Calculations on tungsten disulphide [#194] (pressure: 1 GPa) with LDA (VWN) yield a calculated band gap of 0.73 eV. In the lab, WS2 (layer-type, P63/mmc) at ambient pressure shows a band gap of 1.35 eV. Calculations on Pb3SnTi2O9 [P4/mmm] with DFT-PBE yield a volume of 13.0 Å³ per atom. With MACE-MPA-0 (machine-learned potential), we obtain for tetragonal lanthanum dicarbide (+1.6% [001] uniaxial strain) a lowest optical phonon at the zone centre (negative if imaginary) of 258.6 cm⁻¹. Calculations on HfSnSi₂O₈ [#3] (biaxial ε∥ = -1%, (010) plane) with DFT-PBE yield a calculated smallest direct gap of 3.369 eV. With MACE-MPA-0 (machine-learned potential), we obtain for ordered Sc₀.₅Ga₀.₅N [#166] a volume of 10.5 Å³ per atom. Calculations on ordered PdGe₀.₅Si₀.₅ [#99] with PET-OMat-S (machine-learned potential) yield a bulk modulus of 134 GPa. Calculations on rutile SnO2 [P42/mnm] (started as Imma) with DFT-r2SCAN yield a formation energy of -1.87 eV per atom. When it is measured, the formation enthalpy is -580.7 kJ/mol (tetragonal, 298 K). With DFT (LDA), we obtain for zinc blende ZnO a volume of 11.5 Å³ per atom. In experiments on ZnO (P63mc), the volume is 11.90 Å³/atom (293 K, diffraction). Calculations on InGaN2 [P3m1] (+2.4% shear strain between [0001] and [1-100]) with PW91 yield an electron effective mass of 0.06 electron masses. Calculations on TaSi [Cmmm] with DFT (LDA) yield a density of 11.42 g/cm³, a mean distance to the nearest neighbour of 2.566 Å, a lattice constant a of 3.514 Å, a lattice constant b of 4.624 Å, a lattice constant c of 3.740 Å and a mean distance from the Ta site to its 12 nearest neighbours of 2.814 Å. Calculations on titania [#154] with rigid-ion Morse (force field) yield a volume of 19.2 Å³ per atom. As measured, TiO2 (P42/mnm) has a volume of 10.40 Å³/atom (diffraction). With DFT (LDA), we obtain for Zn2GaAl3O8 [Cm] (remark: doubtful) a hole mass (harmonic mean over directions) of 1.482 m_e.